DFT results

Crystal; Symmetry; Case; Functional; Result; expt.
tetragonal Ti8Pd; I4/mmm; -; HISS; calculated E_g 0.0 eV; -
trigonal TiV5; P-3m1; -; PET-MAD-S 1.6 (machine-learned potential); "Voigt–Reuss–Hill shear modulus 15.11 GPa; Hill-averaged Young's modulus 43.56 GPa; C11 140.2 GPa; C12 121.2 GPa; C13 110.2 GPa; C33 153.7 GPa"; -
tetragonal Mg3BN3; P4/mmm; -; WC; calculated E_g 0.3 eV; -
trigonal Zn8SeTe7; P3m1; -3% biaxial strain in the (10-10) plane; DFT (r2SCAN); cell volume per atom 27 A^3/atom; -
tetragonal Y2CuAgC; P4/mmm; -; DFT (r2SCAN); cell volume per atom 19 A^3/atom; -
tetragonal SrAuZn2Sn; I4mm; -; r2SCAN+SOC; E_form -0.5 eV per atom; -
trigonal Al2NP; P3m1; -; PET-OMAD-S (machine-learned potential); E_form -0.7 eV per atom; -
orthorhombic SrCaMgAsP; Cmc21; -; DFT (r2SCAN); E_form -1.3 eV per atom; -
trigonal MgSc2GeO6; P-3m1; +1.6% biaxial strain in the (0001) plane; rigid-ion Morse (force field); lowest Γ-point phonon frequency excluding acoustic modes (imaginary reported as negative) -100.2 cm-1; -
SrNaN; Cmcm; -; DFT-PBEsol; E_form 0.0 eV per atom; -
trigonal Tl3In5S4; P3m1; -; DFT (r2SCAN); "near-Fermi-level density of states (DOS, window half-width ≈ 0.4 eV) 0.188 states/eV per atom; highest Gamma-point phonon wavenumber of the calculated cell 212.6 cm-1; mixing energy relative to In2S and Tl2S in the P-3m1 structure -8.213 meV atom⁻¹"; -
monoclinic Ga2AlInAs3Sb; Cm; +2% biaxial strain in the (100) plane; vdW-DF2; "E_strain 6.692 meV atom⁻¹; average in-plane stress (σ_xx + σ_yy)/2 (tensile > 0) 1.815 GPa"; -
BeZn2CdSe4; P-42m; -; DFT-PBEsol; "longitudinal acoustic velocity (polycrystalline average) 4.358 km/s; polycrystalline transverse sound velocity 2.276 km/s; Debye temperature from elastic constants 269.9 K"; -
Cu8Se3O; F-43m; -; hybrid DFT (HSE06); cell volume per atom 21 A^3/atom; -
orthorhombic CdHg3S2Te2; Amm2; -; TASK; electron effective mass 0.04 m₀; -
monoclinic OsHCl6; C2/m; at 2 GPa; SCAN; largest atomic spin magnetic moment 1.828 μB; -
orthorhombic Ba3SnO; Imma; -; hybrid DFT (HSE06); cell volume per atom 33 A^3/atom; Ba3SnO (Pm-3m): volume = 32.34 Å³/atom (diffraction)
trigonal Cd3Mg3S2Se4; P3m1; -; PET-OMat-S (machine-learned potential); "lowest Γ-point phonon frequency excluding acoustic modes (imaginary reported as negative) 24.87 cm-1; orientation-averaged phonon thermal conductivity at 300 K 6.122 W m⁻¹ K⁻¹; phonon thermal conductivity perpendicular to the c-axis at 300 K 6.882 W m⁻¹ K⁻¹; c-axis phonon thermal conductivity κ_ph at T = 300 K 4.604 W m⁻¹ K⁻¹; mean phonon thermal conductivity κ_ph at 300 K, excluding phonon-isotope scattering 6.339 W m⁻¹ K⁻¹"; -
w-AlN; -; +1.5% shear strain between [0001] and [1-100]; DFT (r2SCAN); "E_strain 0.902 meV atom⁻¹; tangential stress 1.859 GPa"; -
monoclinic InAl; C2/m; -; DFT-PBEsol; "near-Fermi-level density of states (DOS, window half-width ≈ 0.2 eV) 0.424 states/eV per atom; avg. Fermi velocity v_F 13.82 10⁵ m/s; direction-averaged Drude plasma frequency 11.50 eV; direction-averaged resistivity scaling figure of merit (ρ_0λ) 5.956 10⁻¹⁶ Ω m²"; -
cubic SrCaCdGa; F-43m; -; AM05; "near-Fermi-level density of states (DOS, window half-width ≈ 0.2 eV) 0.624 states/eV per atom; avg. Fermi velocity v_F 6.119 10⁵ m/s"; -
monoclinic LaHTeSe; Pm; -; MACE-MPA-0 (machine-learned potential); E_form -1.1 eV per atom; -
epsilon-FeSi-type NiSi; -; -; PBEsol+DMFT; "largest paramagnetic-state d-shell local moment at long times 0.033 μB; largest instantaneous d-shell magnetic moment 0.963 μB; quasiparticle mass enhancement factor m*/m_b 1.116"; -
SrCa3Au4P4; C2/m; -; DFT-PBEsol; "polycrystalline transverse sound velocity 2.262 km/s; Debye temperature from elastic constants 273.0 K"; -